Computed values

PBE gives HoMn$_4$Co$_5$Ga$_4$ (I4/mcm) a V/N of 14 A^3/atom. PBEsol gives BaCrSb$_2$ (I4/mmm) ([001] axis strained uniaxially by -0.75%) a V/N of 28 A^3/atom. LDA predicts that NaH (Fm-3m) has a V/N of 13 A^3/atom. Measurements on it find a volume of 14.53 Å³/atom (diffraction). PBE+D3(BJ) gives TiSSe (P$\bar{3}$m1) a V/N of 20 A^3/atom. PET-OMat-S (machine-learned potential) predicts that CoNiSi$_4$ (P4/mmm) has a V/N of 13 A^3/atom. PBE+D2 predicts that TiSiC$_2$ (P3m1) has a V/N of 12 A^3/atom. PET-OMat-S (machine-learned potential) gives In$_2$Ga$_3$As$_3$Bi$_2$ (R3m) a V/N of 30 A^3/atom. r²SCAN+rVV10 gives beta-quartz germanium dioxide a V/N of 16 A^3/atom. In the lab, GeO2 (P42/mnm) shows a volume of 9.20 Å³/atom (diffraction).